| formula | space group | system | theory | remark | result | experimental value |
|---|---|---|---|---|---|---|
| Hf3AlC2 MAX phase | - | - | r2SCAN | - | atomic volume 15.2 Å³/atom | - |
| BiSbSe3 | Cm, no. 8 | - | LDA | doubtful: the gap is so narrow that the bands may be crossed or inverted | calculated bandgap 0.09 eV | - |
| ordered Si0.5Ge0.5 | P3m1, no. 156 | -1.5% strain along [1-100], no Poisson relaxation | Tersoff (force field) | without LO-TO splitting | highest Γ-point phonon frequency 509 cm-1 | Si0.5Ge0.5 (diamond-type random alloy, Fd-3m): highest zone-centre phonon 490 cm⁻¹ (film, 300 K, Raman scattering) |
| SrMg3 | P6_3/mmc, no. 194 | +2.25% isotropic strain within the (0001) plane | r2SCAN | - | cell length a 7.413 Å; lattice constant c 5.227 Å; mass per unit volume 2.143 g/cc; mean distance to the closest neighbouring atom 3.290 Å; d_min(Mg–first shell) 3.196 Å; longest Mg bond length in the first coordination shell 4.217 Å | - |
| cobalt metal | Fm-3m, no. 225 | - | PBEsol | - | atomic volume 10.4 Å³/atom | volume 11.13 Å³/atom (291 K, diffraction) |
| ordered Ge0.375Si0.625 | R3m, no. 160 | - | HSE06 | - | calculated bandgap 1.04 eV | - |
| aluminate sodalite Cd4Al6O12S | - | [111] axis strained uniaxially by -2% | PBE | - | electron effective mass m* 0.38 mₑ | - |
| ZrTaC2 | R-3m, no. 166 | shear strain of +3.6% between the [0001] and [1-100] directions | PBE | - | mean distance to the closest neighbouring atom 2.234 Å; d_min(Zr–first shell) 2.288 Å; longest Zr bond length in the first coordination shell 2.352 Å | - |
| CsLaAl2Ge2 | Pmm2, no. 25 | +2.4% equibiaxial strain in (001), other strain components zero | PBE | - | electronic DOS in a window of about ±0.2 eV centered on the Fermi energy 0.593 states/eV per atom; avg. in-plane stress (+ = tension) 2.125 GPa | - |
| CoRu3Ni2Si3 | I-4m2 | - | PBEsol | - | net magnetization 0.19 Bohr magnetons per atom | - |
| RbMnSe2O6 | P63mc | - | PBE+U | - | atomic volume 17.4 Å³/atom | - |
| cubic double perovskite barium yttrium niobate | - | -2% isotropic strain within the (111) plane | rev-vdW-DF2 | - | atomic volume 15.0 Å³/atom | unstrained Ba2YNbO6 (Fm-3m): volume 14.99 Å³/atom (diffraction) |
| Fe2Co2PdNi3 | Pmm2, no. 25 | - | WC | - | atomic volume 11.3 Å³/atom | - |
| FeHI | P6_3/mmc, no. 194 | - | r2SCAN | not the ground state | electronic DOS in a window of about ±0.2 eV centered on the Fermi energy 1.173 states/eV per atom; spin polarization around the Fermi energy -75.21 %; maximum local spin moment 3.154 μ_B | - |
| NiAs-type molybdenum mononitride | - | - | PBEsol | without LO-TO splitting | highest Γ-point phonon frequency 589 cm-1 | - |
| ordered Hf0.5Zr0.25Ti0.25O2 | P-42m, no. 111 | [100] axis strained uniaxially by +1.5% | LDA | doubtful | electron effective mass m* 2.09 mₑ | - |
| LuGdTe2 | R-3m | - | LDA (VWN) | - | net magnetization 1.70 Bohr magnetons per atom | - |
| SiZr3O8 | P-4m2 | - | MACE-MPA-0 (machine-learned potential) | - | formation enthalpy -3.02 eV atom⁻¹ | - |
| InGe | I-4m2, no. 119 | - | PET-OMat-S (machine-learned potential) | - | atomic volume 23.5 Å³/atom | - |
| Ag3SnP7 | P2_1/m, no. 11 | +3% isotropic strain within the (001) plane | HSE06@PBE | - | calculated Eg^dir 1.314 eV | - |
| Ta3Si | Pm-3n, no. 223 | same cell size and shape as V3Si | PBEsol | - | electronic DOS in a window of about ±0.2 eV centered on the Fermi energy 0.723 states/eV per atom | - |
| antimony tritelluride | - | sheet | LDA | without LO-TO splitting | highest Γ-point phonon frequency 180 cm-1 | - |
| Fe6GaSn | P-6m2, no. 187 | in the ferromagnetic phase | r2SCAN | - | electronic DOS in a window of about ±0.2 eV centered on the Fermi energy 0.525 states/eV per atom; spin polarization around the Fermi energy -29.34 %; maximum local spin moment 2.596 μ_B | - |
| silver tantalate | R-3c, no. 167 | - | HSE06@PBE | - | calculated bandgap 3.75 eV | - |
| SrMnO3 | Pm-3m | - | r²SCAN+rVV10 | - | incompressibility 204 GPa | SrMnO3 (4-layer polytype, P63/mmc): bulk modulus 115.6 GPa (powder, synchrotron XRD in diamond anvil cell) |
| scandium(III) nitride | P6_3mc, no. 186 | same cell size and shape as InN | HSE03 | - | calculated Eg^dir 3.921 eV | unstrained ScN (rock-salt, Fm-3m): smallest direct gap 2.1 eV |
| hexagonal lanthanum trichloride | - | - | r2SCAN | - | atomic volume 26.8 Å³/atom | - |
| PdP6H12O4 | C2/m | - | LDA | doubtful: it includes the strain energy of another functional's geometry | formation enthalpy -0.55 eV atom⁻¹ | - |
| Y3In2Al2GaN8 | Cm, no. 8 | [100] axis strained uniaxially by +2.4% | LDA | - | hole effective mass (harmonic mean over directions) 1.142 mₑ | - |
| TaSSe | - | sheet | LDA (VWN) | - | electronic DOS in a window of about ±0.2 eV centered on the Fermi energy 0.562 states/eV per atom | - |
| IrRh2 | P-3m1 | - | PBE | - | cell length a 2.719 Å; lattice constant c 6.671 Å; mass per unit volume 15.48 g/cc; mean distance to the closest neighbouring atom 2.715 Å; d_min(Ir–first shell) 2.715 Å; longest Ir bond length in the first coordination shell 2.719 Å | - |
| TiNi4Al | F-43m | -1.6% biaxial strain in the (001) plane | MEAM (force field) | - | atomic volume 12.1 Å³/atom | - |